- MnP-type iron monophosphide [Pnma]: PBEsol volume 11.0 Å³/atom; vs expt.: volume 11.80 Å³/atom (diffraction)
- trigonal SnSi5Ge6 [P3m1]: SevenNet-l3i5 (machine-learned potential) bulk modulus 68 GPa
- tetragonal lithium copper bromide LiCuBr2 [P-4m2]: PBE+D4 computed band gap 1.58 eV
- layered perovskite Sr2MoO4 [I4/mmm], +2.4% uniaxial strain along [100], other dimensions held: PBEsol density of states within about 0.2 eV of the Fermi level 0.407 states/eV per atom, energy relative to the unstrained cell 6.830 meV/atom, uniaxial stress, positive in tension 6.458 GPa
- trigonal Hf2Si3C5 [P3m1], +3% biaxial strain in the (11-20) plane: PBEsol computed smallest direct gap 1.021 eV
- hexagonal Ca3Mn3SiGe2 [P63/mmc]: PBE volume 21.6 Å³/atom
- trigonal BaMg2Bi2 intermetallic [P-3m1]: HSE06@PBE computed band gap 1.23 eV
- MgCd2Te3 [P3m1]: PBEsol bulk modulus 40 GPa
- trigonal GeBiGa3Te7 [P3m1]: LDA formation energy -0.15 eV/atom
- hexagonal TiV intermetallic [P-6m2]: LDA density of states within about 0.2 eV of the Fermi level 1.845 states/eV per atom, mean Fermi velocity 2.363 10⁵ m/s
- TaWMo2P4 [P3m1]: r2SCAN+rVV10 density of states within about 0.2 eV of the Fermi level 0.771 states/eV per atom
- orthorhombic ordered Hf0.5Zr0.5O2 [Pmmn]: PBE volume 11.4 Å³/atom
- trigonal PtSTe [P3m1], at 1.5 GPa: vdW-DF-cx density of states within about 0.2 eV of the Fermi level 0.284 states/eV per atom, mean Fermi velocity 4.904 10⁵ m/s
- trigonal hafnium chromium nitride HfCrN2 [P3m1]: PET-OMat-S (machine-learned potential) elastic constant C44 46.68 GPa, Poisson's ratio (Hill average) 0.338, longitudinal speed of sound in a polycrystal 4.807 km/s, transverse speed of sound in a polycrystal 2.378 km/s, elastic Debye temperature 340.2 K
- hexagonal barium iron oxide BaFeO3 [P63/mmc]: PBEsol net magnetic moment 0.40 μB/atom; vs expt.: BaFeO3 (cubic perovskite, Pm-3m): saturation moment per atom 0.7 μB (powder, in a saturating field, magnetisation)
- trigonal scandium gallium nitride Sc2GaN3 [P-3m1], -0.75% biaxial strain in the (0001) plane: MACE-MPA-0 (machine-learned potential) (remark: without LO-TO splitting) highest zone-center phonon frequency 631 cm-1